Formula  Symmetry  Case  Theory  Remark  Result  expt.
Pb2WTeO8  I-4  -  r2SCAN  -  density 7.792 g/cm³; mean distance to the nearest neighbour 1.949 Å; lattice constant a 5.504 Å; lattice constant c 12.02 Å; mean distance from the Pb site to its 8 nearest neighbours 2.624 Å  -
Ni3Pd  Fm-3m  pressure: 4 GPa  PBEsol  -  calculated band gap 0.00 eV  -
Zn2InAlO5  P63/mmc  -1% biaxial strain in the (0001) plane  WC  -  volume 11.3 Å³ per atom  -
cubic disilver oxide  -  uniaxial strain ∥ [110]: +1.6%  PET-OMat-S (machine-learned potential)  -  volume 18.5 Å³ per atom  unstrained Ag2O (Pn-3m): volume 17.98 Å³/atom (diffraction)
ScInN2  C2/m  biaxial ε_∥ = -1.5%, (001) plane  PBEsol  -  longest distance from Sc to its first shell of neighbours 2.299 Å; strain normal to the (001) plane 1.234 %  -
rutile iridium(IV) oxide  -  -  PBE  -  density 11.32 g/cm³; mean distance to the nearest neighbour 1.981 Å; lattice constant a 4.540 Å; lattice constant c 3.189 Å; mean distance from the Ir site to its 6 nearest neighbours 2.003 Å  density 11.7 g/cm³ (tetragonal, 298 K), a = 4.498, c = 3.154 Å (tetragonal)
CrFe3O6  R3  on the lattice of TiFe3O6  vdW-DF-cx  -  density of states within about 0.2 eV of the Fermi level 0.601 states/eV per atom; spin polarisation near the Fermi level -7.12 %; largest spin moment on one atom 3.681 μB  -
Y2Al2GeSi  C2/m  -  PET-OMAD-S (machine-learned potential)  -  volume 19.5 Å³ per atom  -
PtNi6  C2/m  spin-polarized, FM  PW91  -  net magnetic moment 0.58 μB per atom  -
Pb2LaTaO6  C2/m  -  PBEsol  -  density 9.036 g/cm³; mean distance to the nearest neighbour 2.128 Å; lattice constant a 10.04 Å; lattice constant b 5.892 Å; β of the conventional cell 123.5 °; mean distance from the Pb site to its 5 nearest neighbours 2.562 Å  -
Ru3Rh  P-6m2  -  r2SCAN  without LO-TO splitting  highest zone-center phonon frequency 265 cm⁻¹  -
ZrTi2VSi4  Pmm2  pressure: 8 GPa  LDA  -  density of states within about 0.2 eV of the Fermi level 0.548 states/eV per atom  -
AgFeTi2F11  C2/m  -  r2SCAN  -  net magnetic moment 0.27 μB per atom  -
InAl2PAs2  Imm2  -  PET-OMAD-S (machine-learned potential)  -  volume 23.6 Å³ per atom  -
MgZn2O3  P3m1  biaxial ε_∥ = +1.5%, (0001) plane  rigid-ion Morse (force field)  -  lowest optical phonon at the zone centre (negative if imaginary) 86.60 cm⁻¹  -
BiSbTe3  R3m  -  MACE-MPA-0+D3(BJ) (machine-learned potential)  -  lowest optical phonon at the zone centre (negative if imaginary) 48.57 cm⁻¹  -
stannite Cu2HgSnSe4  -  uniaxial strain ∥ [001]: +1.5%  r2SCAN  -  lattice constant a 5.833 Å; lattice constant c 11.66 Å; density 6.382 g/cm³; mean distance to the nearest neighbour 2.476 Å; shortest distance from Hg to its first shell of neighbours 2.689 Å; longest distance from Hg to its first shell of neighbours 2.689 Å  unstrained Cu2HgSnSe4 (tetragonal, I-42m): a = 5.829, c = 11.418 Å (XRD), density 6.514 g/cm³ (calculated from lattice parameters, X-ray)
hafnium(IV) silicate  I4_1md  -  HSE06@PBE  -  calculated band gap 5.36 eV  HfSiO4 (amorphous): band gap 6.0 eV
ScTeCl  -  sheet, +2% uniaxial strain along a shortest lattice vector  r2SCAN  -  ionization potential 7.22 eV  -
Hf3MoN2  Amm2  at the lattice parameters of Hf3ZrN2  PBEsol  -  density of states within about 0.2 eV of the Fermi level 0.548 states/eV per atom  -
Rb2Sr2Cl3I3  Pmmm  -  LAK  doubtful: it includes the strain energy of another functional's geometry  formation energy -2.24 eV per atom  -
Ti2VCN2  C2  ordered variant in Imm2  PBEsol  -  density 5.629 g/cm³; mean distance to the nearest neighbour 2.069 Å  -
ZrGeSi  F222  -  r2SCAN+rVV10  -  volume 17.2 Å³ per atom  -
SrLuFe2O5  Pmma  -  PBE+U  -  largest spin moment on one atom 4.160 μB  -